Simulation summary

Formula  Symmetry  experimental value  Theory  Remark  Cell volume per atom [Å³ per atom]
TeCl4  C2/c  volume = 30.23 Å³/atom (diffraction)  PBE  it relaxed far from the starting structure  39.7
marcasite-type FeSe<sub>2</sub>  Pnnm, No. 58  volume = 16.48 Å³/atom (50 K, diffraction)  LDA  -  15.5
rock-salt BaO  Fm-3m  -  PET-OMat (a learned potential that was trained on PBE), at its own relaxed structure and not DFT's  -  22.1
triclinic Tl<sub>4</sub>Nb<sub>2</sub>S<sub>11</sub>  P-1, No. 2  volume = 25.44 Å³/atom (diffraction)  vdW-DF3-opt2  -  25.3
alpha-InCl  P213  volume = 29.56 Å³/atom (diffraction)  PET-OMATPES (a learned potential that was trained on r2SCAN), at its own relaxed structure and not DFT's  -  29.6
CdI2-type TiCl<sub>2</sub>  -  -  LAK  it relaxed far from the starting structure  23.3
cubic CdSc<sub>2</sub>S<sub>4</sub>  Fd-3m, No. 227  -  HSE06+D3  -  21.5
Cu2CdSiS4  Pmn21  volume = 19.24 Å³/atom (diffraction)  vdW-DF2  -  21.3